DFT results

| crystal | symmetry | case | method | result | lab value |
|---|---|---|---|---|---|
| ReRu$_3$ | P6$_3$/mmc | (0001) facet, film thickness 8.7 Å | DFT (PBE) | DOS within ~0.2 eV of E$_F$ 1.236 states/eV per atom | - |
| WC-type TaC | P-6m2 | (11-20) surface, 10.6 Å film | DFT (PBEsol) | DOS within ~0.2 eV of E$_F$ 0.611 states/eV per atom | - |
| CsI3 | Pnma | - | DFT (PBEsol) | theoretical E$_g$ (direct) 1.944 eV | band gap 1.79 eV (single crystal) |
| Ga$_4$Al$_2$As$_5$Sb | Pm | Bi substitutional on Sb, sublattice concentration 1/4 | r2SCAN meta-GGA | substitution energy 0.72 eV | - |
| ZrSe$_2$ | P$\bar{3}$m1 | - | PBE+D3(BJ) | a 3.740 Å; c 6.029 Å; theoretical density 5.666 g/cm³; mean nearest-neighbor separation 2.686 Å; mean bond length at the Zr site for 6-fold coordination 2.686 Å | a = 3.766, c = 6.15 Å, density 5.48 g/cm³ (hexagonal) |
| W$_3$Mo$_4$ | C2/m | (110) facet, film thickness 4.3 Å | MACE-MPA-0 (machine-learned potential) | surface energy σ 2.99 J/m² | - |
| Al2SeS | - | neutral Al vacancy (next to 1 Al and 3 Se) in a sheet, 36-atom cell | DFT (PBEsol) | geometric thickness (center to center of the outermost atoms) 5.027 Å; mean outward NN displacement Δr around the defect -0.714 Å; max. displacement of host atoms 1.081 Å | - |
| TiTaSi$_4$ | C2 | W substitutional on Ti, sublattice concentration 1/5 | r2SCAN meta-GGA | substitution energy 2.14 eV | - |
| ZrTiMoSi$_6$ | P2 | Na substitutional on Zr, sublattice concentration 1/4 | DFT (PBEsol) | substitution energy 4.20 eV | - |
| orthorhombic ZnSb | Pbca | (100) facet, film thickness 9.4 Å | DFT-LDA | electron affinity χ 4.15 eV | - |
| HfGeO$_4$ | Cmmm | (100) facet, film thickness 6.6 Å | r2SCAN meta-GGA | E$_{vac}$ − E$_{VBM}$ 8.42 eV | - |
| Ge3Si | P3m1 | (11-20) surface, 5.9 Å film, hydrogen-capped | MS2 | theoretical energy gap 2.36 eV | - |